Simulation summary

## InNi2Dy4Ge4 in C2/m, #12
GGA-PBE results
formation energy: -0.79 eV atom⁻¹

## PrOBr in P4/nmm, #129
GGA-PBE results
remark: doubtful: the run may have ended in a false, metastable or unconverged electronic or spin state
net spin moment: 0.67 μB/atom

## GeFe2O4 in Fd-3m, #227, under biaxial strain of +1.2% in the (110) plane
r²SCAN results
mean density of states in a window of roughly ±0.4 eV centred on E_F: 0.344 states/eV per atom
spin polarization near the Fermi level: -98.14 %
largest local spin magnetic moment μ_spin: 3.642 μ_B
experiment: GeFe2O4 (Fd-3m): ordered moment = 3 μB (for Fe, give or take 0.1, in a non-coplanar order with six propagation vectors, by neutron diffraction, on a single crystal)

## TiCoNi2Al2 in Amm2, at 12 GPa
GGA-PBEsol results
mean density of states in a window of roughly ±0.2 eV centred on E_F: 0.620 states/eV per atom

## GeSi2O6 in C2/c, #15, at the lattice parameters of SnSi2O6
GGA-PBE results
electron band mass: 0.53 m₀

## Ni4Co2FeMn in Pmm2, #25
GGA-PBEsol results
mean density of states in a window of roughly ±0.2 eV centred on E_F: 0.991 states/eV per atom
spin polarization near the Fermi level: -30.12 %
largest local spin magnetic moment μ_spin: 3.100 μ_B

## FeScBi2O6 in Cm, #8
RPBE results
largest local spin magnetic moment μ_spin: 3.630 μ_B

## Sn2TiTaO6 in Pmm2
optB88-vdW results
mean atomic volume: 13.1 Å³ per atom

## Sn3CuAu2 in P63/mmc, #194
r²SCAN results
mean atomic volume: 21.5 Å³ per atom

## TaHfC2 in P2/m, #10
DFT-LDA results
mean atomic volume: 11.3 Å³ per atom

## cubic perovskite VBaO3
PW91 results
mean density of states in a window of roughly ±0.2 eV centred on E_F: 0.375 states/eV per atom
spin polarization near the Fermi level: 19.28 %
largest local spin magnetic moment μ_spin: 0.330 μ_B

## corundum-type Ti2O3 in R-3c, -1% uniaxial strain along [11-20]
PET-OMat-S (machine-learned potential) results
mean atomic volume: 10.6 Å³ per atom
experiment: unstrained Ti2O3 (R-3c): volume = 10.44 Å³/atom (diffraction)

## WMoS4 in P-6m2
GLLB-SC results
remark: doubtful
electron band mass: 0.61 m₀

## rock salt AgCl in Fm-3m, #225
PET-OMat-S (machine-learned potential) results
formation energy: -0.57 eV atom⁻¹
experiment: formation enthalpy = -127 kJ/mol (cubic, 298 K)

## VHfTa2Si2 in Amm2, at 6 GPa
DFT-LDA results
mean density of states in a window of roughly ±0.2 eV centred on E_F: 0.689 states/eV per atom

## B3 AlSb, pressurized to 0.5 GPa
GW (G0W0@PBE) results
theoretical VBM–CBM gap: 1.77 eV
experiment: AlSb (F-43m) at ambient pressure: band gap = 1.6 eV

## ordered Cd0.5Zn0.5S in P3m1, #156, under biaxial strain of +4.5% in the (11-20) plane
DFT-LDA results
orientationally averaged effective hole mass (harmonic average): 0.396 m₀
energy relative to the unstrained structure: 31.40 meV per atom
direction-averaged in-plane stress σ_ip (positive for tension): 5.172 GPa

## Ti4C3N in Pm-3m, #221, at the lattice parameters of Hf4C3N
GGA-PBE results
bulk modulus: 95 GPa

## MoCaSr2O6 in Fm-3m, #225, at the lattice parameters of Ba2CaMoO6
GGA-PBEsol results
lowest zone-centre optic mode frequency (negative when imaginary): -170.5 cm^-1
⟨ε_∞⟩: 4.745
zero-frequency electronic refractive index (directional average): 2.178
double refraction (n_e − n_o): 0.000

## InNi2Sb in Immm, #71, pressurized to 2 GPa
RPBE results
mean density of states in a window of roughly ±0.2 eV centred on E_F: 0.556 states/eV per atom
mean Fermi speed: 4.527 10⁵ m/s

## Ba2PbSnO6 in Fm-3m
MACE-MPA-0 (machine-learned potential) results
mean atomic volume: 15.5 Å³ per atom

## BiMnS2Cl in C2/m, #12, under biaxial strain of +2% in the (001) plane
GGA-PBEsol results
net spin moment: 1.00 μB/atom

## clausthalite (PbSe), under biaxial strain of +0.8% in the (110) plane
GFN1-xTB (tight binding) results
energy relative to the unstrained structure: 1.790 meV per atom
direction-averaged in-plane stress σ_ip (positive for tension): 1.367 GPa

## In2PI in P-6m2, #187, pressurized to 1 GPa
rev-vdW-DF2 results
theoretical E_g (direct): 0.259 eV